Q: What does DFT (r2SCAN) give for Os2Be2Si (I4/mmm, no. 139)?
A: The density is 12.41 g/cm³, the cohesive energy is 5.78 eV/atom and the states at Fermi level is 0.858 per eV per atom.

Q: What does DFT (r2SCAN) give for Ba2HfMoO6 (P4/mmm, no. 123)?
A: The density is 7.65 g/cm³, the energy above competing phases is 22 meV/atom, the cohesive energy is 6.44 eV/atom and the states at Fermi level is 0.14 per eV per atom.

Task: estimate the DFT (PBE) result for BaNiBN (P4/nmm, no. 129).
Answer: volume 15.2 Å³ per atom

Q: What does DFT (r2SCAN) give for potassium ferrate(V) (K3FeO4) (I-42m, no. 121)?
A: The volume is 18.6 Å³ per atom.
Experiment gives K3FeO4 (Pnma) a volume of 17.15 Å³/atom (diffraction).

Q: What does DFT (PBE) give for ScSeBr (Pmmn, no. 59)?
A: The net moment is 0.00 μB per atom.

Q: What does DFT (PBE) give for silver bismuth tetraiodide (AgBiI4) (Imma, no. 74)?
A: The density is 5.36 g/cm³, the energy above competing phases is 39 meV/atom and the cohesive energy is 2.09 eV/atom.

Task: estimate the hybrid DFT (HSE06) result for CsRhF4 (C2/c, no. 15).
Answer: calculated band gap 2.69 eV

Q: What does DFT (PBE) give for B2 AuZn (Pm-3m)?
A: The net moment is 0.00 μB per atom.

Task: estimate the r²SCAN+rVV10 result for RbTl3S4 (P4/mcc).
Answer: net moment 0.00 μB per atom

Task: estimate the DFT (r2SCAN) result for t-sodium thioantimonate.
Answer: density 2.84 g/cm³, energy above competing phases -15 meV/atom and cohesive energy 3.14 eV/atom

Task: estimate the DFT (r2SCAN) result for Y2Ru2O7 (Fd-3m).
Answer: density 6.25 g/cm³, energy above competing phases -19 meV/atom and cohesive energy 6.16 eV/atom

Q: What does hybrid DFT (HSE06) give for lead sulfate (PbSO4) (I4_1/a, no. 88)?
A: The calculated least direct gap is 5.59 eV.

Task: estimate the DFT (PBE) result for CsI (Amm2).
Answer: energy of formation -1.42 eV per atom
Experiment gives CsI (Pm-3m) a formation enthalpy of -346.6 kJ/mol (298 K).

Q: What does r²SCAN+U give for NaTl2MnF6 (I4/mmm, no. 139) (remark: the magnetic order is undecided)?
A: The net moment is 0.40 μB per atom.

Task: estimate the r²SCAN+U+rVV10 result for Rb2NiMnCl6 (P4/mmm).
Answer: density 3.45 g/cm³ and energy above competing phases 21 meV/atom

Q: What does DFT (r2SCAN) give for ScMn6Zn2Ge4 (P6/mmm, no. 191)?
A: The volume is 14.7 Å³ per atom.

Q: What does r²SCAN+rVV10 give for Cs4MgI6 (Im-3m, no. 229)?
A: The calculated band gap is 3.88 eV.

Task: estimate the DFT (PBE) result for BeSO4·H2O (Cc, no. 9).
Answer: net moment 0.00 μB per atom

Q: What does r²SCAN+rVV10 give for TlCuSe (Cmcm)?
A: The calculated least direct gap is 0.80 eV.

Q: What does DFT (PBE) give for LaFe3(BO3)4 (R32)?
A: The largest atomic moment is 3.77 μB, the magnetisation is 0.00 T and the lead of parallel spins over the best other order is -71 meV per magnetic atom.

Task: estimate the DFT (r2SCAN) result for Mn3Fe2B2 (C2/c, no. 15) (remark: the magnetic order is undecided).
Answer: largest atomic moment 2.95 μB, magnetisation 2.10 T, size of the spin polarisation at Fermi level 38 % and lead of parallel spins over the best other order 3 meV per magnetic atom

Q: What does hybrid DFT (HSE06) give for SrPbHgWO6 (R3)?
A: The calculated least direct gap is 2.83 eV.

Q: What does DD-r²SCANH with spin-orbit coupling give for La(CN2)Cl (Pnma, no. 62)?
A: The calculated band gap is 5.51 eV.

Q: What does PBEsol+DMFT at 600 K give for MnHfO3 (R-3, no. 148) (double counting: following, kelvin: 600)?
A: The magnetic ions' share of the states at the poorer edge of the gap by DMFT, taken as 0 if there is no gap or a wide band sets it is 2 % and the mean lasting moment of the Mn atoms by DMFT is 4.8 μB.

Task: estimate the r²SCAN+rVV10 result for MgZn2P2 (R3m, no. 160).
Answer: volume 19.1 Å³ per atom

Task: estimate the hybrid DFT (HSE06) result for MgAl3SiN5 (P1, no. 1).
Answer: calculated least direct gap 5.69 eV

Q: What does the Bethe-Salpeter equation (on r²SCAN's bands) give for K4CdZnS4 (I222, no. 23) (gap: HSE06)?
A: The binding energy of the lowest singlet exciton by the Bethe-Salpeter equation is 0.372 eV and the height of the first bright exciton above the lowest singlet is 0.000 meV.

Task: estimate the DFT (PBEsol) result for purple plague (AuAl2) (Fm-3m) (compare: elements).
Answer: band gap in PBEsol 0.00 eV
As measured, AuAl2 (Fm-3m) has a band gap of 0 eV (a metal, no gap).

Task: estimate the r²SCAN linear response, mean field result for FeV2Se4 (I41md) (transition: Curie).
Answer: mean-field Curie temperature by linear response 429 K

Task: estimate the DFT (r2SCAN) result for Ba2YPaO6 (Fm-3m, no. 225).
Answer: net moment 0.00 μB per atom

Task: estimate the hybrid DFT (HSE06) result for Li7P5 (I-42m, no. 121).
Answer: band gap by HSE06 1.66 eV

Q: What does hybrid DFT (HSE06) give for Sr2Co2O5 (Pmc2_1, no. 26)?
A: The energy of formation is -2.06 eV per atom.